First-principles data

HSE06 run on ordered Ba0.5Ca0.5HfO3 (space group P4/mmm, #123) finished: calculated energy gap = 5.21 eV
r2SCAN run on Sc3Hf3MnTeSe (space group P-6, #174), (10-10)-layered antiferromagnetic order (remark: doubtful: it includes the strain energy of another functional's geometry) finished: energy relative to the FM-initialized state = 72.83 meV per Mn atom
HSE06 run on Mg7S2Se2Te3 (space group R3m, #160), (11-20) in-plane biaxial strain of -2.25% finished: calculated energy gap = 2.33 eV
HSE06+D3(BJ) run on Bi2S2Se (space group R-3m) finished: calculated energy gap = 1.23 eV
HSE06 run on MgBeSi2As4 (space group I-4, #82) finished: calculated minimum vertical band gap = 1.804 eV, hole conductivity effective mass (directional harmonic mean) = 0.265 m_0
evGW0@r2SCAN run on NaLiSc2S4 (space group P3m1) finished: calculated minimum vertical band gap = 4.442 eV
rev-vdW-DF2 run on KCl2 (space group C2/m, #12) finished: atomic volume = 31.2 A^3/atom
optB86b-vdW run on Hf2ZrNi4Si4 (space group Immm), +2% uniaxial strain along [001] finished: density of states N(E) averaged over approximately E_F ± 0.4 eV = 0.397 states/eV per atom
HSE06 run on MnWCo3 (space group Cc, #9), in the unit cell of TaWCo3 finished: density of states N(E) averaged over approximately E_F ± 0.2 eV = 0.255 states/eV per atom, spin polarisation of the electronic states near the Fermi level = 42.08 %, maximum atom-resolved spin moment = 3.973 μB
r2SCAN run on Fe4CoPdNi2 (space group I4/mmm, #139) finished: net magnetic moment μ = 1.85 μB/atom
r2SCAN+D3(BJ) run on H4CuO2Cl2 (space group Pmna, #53) finished: unit-cell parameter a = 7.927 angstrom, cell length b = 3.703 angstrom, lattice parameter c = 7.226 angstrom, ρ_calc = 2.669 g/cm³, mean NN distance = 1.339 angstrom, smallest first-neighbour distance of chlorine = 2.125 angstrom; vs lab value: a = 8.055, b = 3.729, c = 7.367 Å (100 K, diffraction, on the paper's own axes), density 2540 kg/m³ (298 K)
PBEsol run on PtNi (space group Pmmn, #59), -2% [001] uniaxial strain finished: unit-cell parameter a = 2.674 angstrom, cell length b = 3.736 angstrom, lattice parameter c = 5.145 angstrom, ρ_calc = 16.39 g/cm³, mean NN distance = 2.480 angstrom, smallest first-neighbour distance of platinum = 2.480 angstrom